{"formula": "fergusonite LaNbO4", "sg": "C2/c", "case": "P substituting for O (site 2 of 2), 1 in 16", "xc": "DFT-PBEsol", "energy of substitution [eV]": 6.8}
{"formula": "Au3Cu", "sg": "Pm-3m", "case": "Sc substituting for Au, 1 in 24", "xc": "DFT-r2SCAN", "density of states within about 0.4 eV of the Fermi energy [states/eV per atom]": 0.316}
{"formula": "RbEuS2", "sg": "R-3m", "xc": "HISS", "density of states within about 0.4 eV of the Fermi energy [states/eV per atom]": 0.000, "maximum atom-resolved spin moment [Bohr magnetons]": 6.064}
{"formula": "Zn₃Cu₂PtHf₃(101̄0)", "sg": "P6̄2m, no. 189", "case": "film thickness 17.7 Å", "xc": "DFT-PBEsol", "surface energy γ [J/m²]": 2.3}
{"formula": "HfTi3Cr2Si4", "sg": "Amm2", "xc": "SevenNet-0 (machine-learned potential)", "remark": "doubtful: the cell and its end members may not have kept one structure", "energy of mixing ΔE_mix (reference states: Hf₂CrSi₂ and Ti₂CrSi₂, both in space group P4/mbm) [meV atom⁻¹]": 7.713}
{"formula": "Y2HfP3", "sg": "P-3m1", "case": "Sr substituting for Y, 1 in 8", "xc": "rev-vdW-DF2", "density of states within about 0.4 eV of the Fermi energy [states/eV per atom]": 0.222}
{"formula": "Te₂As₂Se", "case": "Sc on the Te site (Sc_Te) in a sheet, 1 out of 24", "xc": "DFT-r2SCAN", "mean dopant-site bond length (CN = 3) [angstrom]": 2.713}
{"formula": "orthorhombic silicon disulfide", "case": "Pb on the Si site (Pb_Si), doped with 25% lead", "xc": "DD-RSH-CAM", "computed largest Eg near the Fermi energy [eV]": 3.373, "computed HOMO-LUMO energy gap ΔEHL [eV]": 3.373}
{"formula": "AmCl₃ (americium(III) chloride)", "sg": "P6₃/m, no. 176", "case": "(0001) surface plane, film thickness 8.2 Å", "xc": "DFT-r2SCAN", "ionization energy [eV]": 6.3}
{"formula": "AlInSc₂N₄", "sg": "P4/mmm, no. 123", "xc": "DFT-HSE06", "volume [Å³ per atom]": 11}
{"formula": "Sn₄S₅", "sg": "I4/m, no. 87", "xc": "MACE-MPA-0 (machine-learned potential)", "bulk modulus B [GPa]": 51}
{"formula": "NiMoB₂", "case": "(001)-oriented film, ca. 13 Å thick, in the ordered crystal's own setting, outermost Ni sites occupied by Pt", "xc": "rev-vdW-DF2", "workfunction [eV]": 5.3}
{"formula": "GaIn₅P₆", "sg": "C222, no. 21", "case": "neutral P self-interstitial (Pᵢ), 24-atom cell, μi = μi(pure element)", "xc": "MACE-MPA-0+D3(BJ) (machine-learned potential)", "defect formation enthalpy ΔHf [eV]": 2.5}
{"formula": "Sc3NiZn2", "sg": "Cmmm", "case": "(010) surface, 13.7 Å film", "xc": "DFT-r2SCAN", "remark": "doubtful", "density of states within about 0.2 eV of the Fermi energy [states/eV per atom]": 0.704}
{"formula": "Al₂CuIr", "sg": "Cmme, no. 67", "case": "neutral Al-on-Cu antisite (Al_Cu), 32-atom cell, μi = μi(pure element)", "xc": "vdW-DF2", "defect formation enthalpy ΔHf [eV]": 1.2}
{"formula": "TiTa5C3", "sg": "R3", "case": "Mo substituting for Ta (site 2 of 3), 1 in 20", "xc": "mBEEF", "remark": "doubtful: it includes the strain energy of another functional's geometry", "energy of substitution [eV]": 0.6}
{"formula": "PuSrO₄", "sg": "R3̄m, no. 166", "case": "S on the O site (S_O) (4-fold site), 1 out of 16", "xc": "DFT-PBEsol", "cell parameter a [angstrom]": 3.917, "average nearest-neighbor distance at the doped site [angstrom]": 2.374, "atomic volume change ΔΩ/Ω0 [%]": 5.285}
{"formula": "Ti₅Ge", "sg": "C2/m, no. 12", "xc": "DFT-HSE06", "density of states within about 0.4 eV of the Fermi energy [states/eV per atom]": 0.688}
{"formula": "W₄S₆TeSe", "sg": "Pm, no. 6", "xc": "r2SCAN+D3(BJ)", "mass density [g/cm³]": 8.181, "average nearest-neighbour interatomic distance [angstrom]": 2.444, "cell parameter a [angstrom]": 5.584, "b-axis length [angstrom]": 3.228, "c-axis lattice parameter [angstrom]": 12.90, "cell angle beta (conventional cell) [°]": 98.27}
{"formula": "Si₂C (disilicon carbide)", "sg": "I4₁/amd, no. 141", "case": "N on the C site (N_C), 1 out of 10", "xc": "r2SCAN+D3(BJ)-ATM", "energy of substitution [eV]": 0.3}
{"formula": "ThCuPO", "sg": "P4/nmm", "case": "(100) surface, 3.9 Å film", "xc": "DFT-PBEsol", "density of states within about 0.2 eV of the Fermi energy [states/eV per atom]": 0.450}
{"formula": "Cs₂AgBiCl₆ (cesium silver bismuth chloride)", "sg": "I4/m, no. 87", "case": "(1 0 0) surface plane, film thickness 7.5 Å", "experiment": "Cs2AgBiCl6 (Fm-3m): ionisation energy 6 eV (film, UPS)", "xc": "DFT-r2SCAN", "ionization energy [eV]": 6.4}
{"formula": "Sn₂Mg₃Sr₃O", "sg": "P1, no. 1", "xc": "vdW-DF-cx", "density of states within about 0.4 eV of the Fermi energy [states/eV per atom]": 0.286}
{"formula": "MgIrAgIn", "sg": "F-43m", "case": "Pt substituting for Ag, 1 in 8", "xc": "DFT-PBEsol", "density of states within about 0.4 eV of the Fermi energy [states/eV per atom]": 0.378}
{"formula": "Ag₅Pd₄(0 0 1)", "sg": "I4/mmm, no. 139", "case": "film thickness 6.0 Å", "xc": "r2SCAN+D3(BJ)", "remark": "doubtful", "density of states within about 0.2 eV of the Fermi energy [states/eV per atom]": 0.502}
{"formula": "GaSc₃", "sg": "P6₃/mmc, no. 194", "xc": "DFT (LDA)", "remark": "doubtful: it includes the strain energy of another functional's geometry", "formation energy [eV/atom]": -0.4}
{"formula": "Al₃Ga₂InAs₆", "sg": "Pmm2, no. 25", "case": "Cd on the In site (Cd_In), 1 out of 4", "xc": "DFT-r2SCAN", "cell parameter a [angstrom]": 4.038, "b-axis length [angstrom]": 12.20, "c-axis lattice parameter [angstrom]": 5.764, "mean dopant-site bond length (CN = 4) [angstrom]": 2.599, "atomic volume change ΔΩ/Ω0 [%]": -0.136}
{"formula": "Al₂InNAs₂", "case": "(112̄0)-oriented film, thickness: approx. 8 Å, indexing: ordered cell", "xc": "HISS", "remark": "doubtful: the k-points may have missed a band edge, or a crossing of bands", "ionization energy [eV]": 6.0}
{"formula": "Fe₅Si(112̄0)", "sg": "P3̄m1, no. 164", "case": "film thickness 5.9 Å", "xc": "DFT-r2SCAN", "computed E_gap [eV]": 0.0}
{"formula": "U₃H₂O₁₀", "sg": "P1̄, no. 2", "case": "F on the O site (F_O) (site 5 of 5), 1 out of 20", "xc": "DFT-PBEsol", "energy of substitution [eV]": -0.4}
{"formula": "Sc3Zn4Si2", "sg": "P-62m", "case": "(10-10) surface, 16.7 Å film", "xc": "DFT-HSE06", "workfunction [eV]": 3.4}
{"formula": "Ti₂NbSe₆", "sg": "C2/m, no. 12", "xc": "rVV10", "volume [Å³ per atom]": 23}